DFT results

| Crystal | Symmetry | Case | Theory | Remark | Result | measured |
|---|---|---|---|---|---|---|
| rhombohedral SrPtAl2 | R-3m, rhombohedral | - | DFT (PBEsol) | - | lowest Γ-point phonon frequency excluding acoustic modes (imaginary reported as negative) 72.77 cm⁻¹ | - |
| rhombohedral ordered Mg0.5Cd0.25Zn0.25Te | R3m, rhombohedral | - | SevenNet-l3i5 (machine-learned potential) | - | lowest Γ-point phonon frequency excluding acoustic modes (imaginary reported as negative) 24.46 cm⁻¹ | - |
| tetragonal TaGe | I41md, tetragonal | - | DFT (PBEsol) | - | lowest Γ-point phonon frequency excluding acoustic modes (imaginary reported as negative) 93.87 cm⁻¹ | - |
| tetragonal Zr3Te2 | I4/mmm, tetragonal | - | optPBE-vdW | - | lowest Γ-point phonon frequency excluding acoustic modes (imaginary reported as negative) 57.47 cm⁻¹ | - |
| In2Al2PAs3 | P-4m2 | +1% biaxial strain in the (110) plane | PET-MAD-S 1.6+D3(BJ) (machine-learned potential) | - | lowest Γ-point phonon frequency excluding acoustic modes (imaginary reported as negative) 60.14 cm⁻¹ | - |
| orthorhombic InBPAs | Pmm2, orthorhombic | - | DFT (PBEsol) | - | lowest Γ-point phonon frequency excluding acoustic modes (imaginary reported as negative) 23.92 cm⁻¹ | - |
| tetragonal Ir2InGe | P4/mmm, tetragonal | - | MACE-MPA-0 (machine-learned potential) | - | lowest Γ-point phonon frequency excluding acoustic modes (imaginary reported as negative) 38.58 cm⁻¹ | - |
| monoclinic InAl2N3 | Cc, monoclinic | - | DFT (r2SCAN) | - | lowest Γ-point phonon frequency excluding acoustic modes (imaginary reported as negative) 121.4 cm⁻¹; mean clamped-ion dielectric constant 5.114; long-wavelength refractive index n∞ averaged over polarisation directions 2.261 | - |
| monoclinic AlInGaBAs4 | Pm, monoclinic | P = 3 GPa | DFT (PBEsol) | - | lowest Γ-point phonon frequency excluding acoustic modes (imaginary reported as negative) 46.12 cm⁻¹ | - |
| cubic perovskite rubidium tantalate | - | - | r²SCAN+D3(BJ) | - | lowest Γ-point phonon frequency excluding acoustic modes (imaginary reported as negative) -116.4 cm⁻¹; mean clamped-ion dielectric constant 5.142; long-wavelength refractive index n∞ averaged over polarisation directions 2.268; birefringence (ne − no) 0.000 | - |
| monoclinic ordered Sr0.5Ca0.5N2 | C2, monoclinic | ε_[010] = -1%, uniaxial | DFT (r2SCAN) | - | lowest Γ-point phonon frequency excluding acoustic modes (imaginary reported as negative) 142.1 cm⁻¹ | - |
| tetragonal YMnIr2Al | I-4m2, tetragonal | - | MACE-MPA-0 (machine-learned potential) | not the ground state | lowest Γ-point phonon frequency excluding acoustic modes (imaginary reported as negative) 88.77 cm⁻¹ | - |
| MoSi2-type Au2Al | I4/mmm | - | DFT (PBEsol) | - | lowest Γ-point phonon frequency excluding acoustic modes (imaginary reported as negative) 91.42 cm⁻¹ | - |
| tetragonal sodium bismuth titanate (NaBiTi2O6) | P4mm, tetragonal | - | DFT (PBEsol) | - | lowest Γ-point phonon frequency excluding acoustic modes (imaginary reported as negative) 67.46 cm⁻¹; mean clamped-ion dielectric constant 5.838; long-wavelength refractive index n∞ averaged over polarisation directions 2.416; birefringence (ne − no) -0.099 | Na0.5Bi0.5TiO3 (alloy, R3c): refractive index = 2.346 (film, at 2066 nm, ellipsometry) |
| orthorhombic La4Cu3Ge | Pmm2, orthorhombic | biaxially strained by +2.4% in the (001) plane | hybrid DFT (HSE06) | - | lowest Γ-point phonon frequency excluding acoustic modes (imaginary reported as negative) 28.07 cm⁻¹ | - |
| rhombohedral Sr2RuGa | R3m, rhombohedral | - | DFT (PBEsol) | - | lowest Γ-point phonon frequency excluding acoustic modes (imaginary reported as negative) 74.59 cm⁻¹; 300 K lattice-scattering resistivity in the basal plane 28.51 μΩ-cm; 300 K lattice-scattering resistivity along c 39.32 μΩ-cm; EPC constant λ 0.403; electronic mean free path at T = 300 K 6.513 nm | - |